Calculated properties

crystal, symmetry, case, expt., theory, result
BaRhCoP2, I-4m2, -, -, r²SCAN, lowest ω_opt(Γ) (< 0 if imaginary) 88.42 cm-1
Na2TlCl3, Immm, -, -, PBEsol, lowest ω_opt(Γ) (< 0 if imaginary) 37.37 cm-1; average high-frequency dielectric constant 3.329; long-wavelength index of refraction (isotropic average) 1.825
Sn2SiGe2, Cm, -, -, PET-OMat-S (machine-learned potential), lowest ω_opt(Γ) (< 0 if imaginary) 43.60 cm-1
Hf2GeN, P63/mmc, -, -, HSE06, lowest ω_opt(Γ) (< 0 if imaginary) 64.62 cm-1
Be2CdZnTe4, P3m1, -, -, PBEsol+U, lowest ω_opt(Γ) (< 0 if imaginary) 27.70 cm-1; average high-frequency dielectric constant 8.059; long-wavelength index of refraction (isotropic average) 2.839
Ni2PdS4, Cmmm, at 12 GPa, -, PET-MAD-S 1.6 (machine-learned potential), lowest ω_opt(Γ) (< 0 if imaginary) 102.6 cm-1
ZrAg5, Cmmm, -, -, EAM (force field), lowest ω_opt(Γ) (< 0 if imaginary) 95.17 cm-1
La2InCd, P4/mmm, -, -, PBEsol, lowest ω_opt(Γ) (< 0 if imaginary) 76.63 cm-1
M-type LuTaO4, C2/c, -1.6% biaxial strain in the (001) plane, "unstrained LuTaO4 (M'-type fergusonite, P2/a, P2/c): electronic permittivity 4.18 (ceramic, 300 K, infrared reflectivity fit)", r²SCAN, lowest ω_opt(Γ) (< 0 if imaginary) 112.2 cm-1; average high-frequency dielectric constant 4.453; long-wavelength index of refraction (isotropic average) 2.110
Nb4Mo, I4/m, "(001) biaxial strain, ε_∥ = +1%, ε_⊥ = 0", -, PET-OMAD-S (machine-learned potential), lowest ω_opt(Γ) (< 0 if imaginary) 133.8 cm-1
Ga3Al2P5, I-4m2, -, -, r²SCAN, "lowest ω_opt(Γ) (< 0 if imaginary) 81.68 cm-1; average lattice thermal conductivity at room temperature 43.82 W/(m K); 300 K lattice thermal conductivity (LTC) transverse to the c axis 51.49 W/(m K); mean phonon thermal conductivity κ_ph at room temperature, excluding phonon-isotope scattering 45.13 W/(m K)"
ZnHg3Se4, I-42m, -, -, PET-MAD-S 1.6+D3(BJ) (machine-learned potential), lowest ω_opt(Γ) (< 0 if imaginary) 20.42 cm-1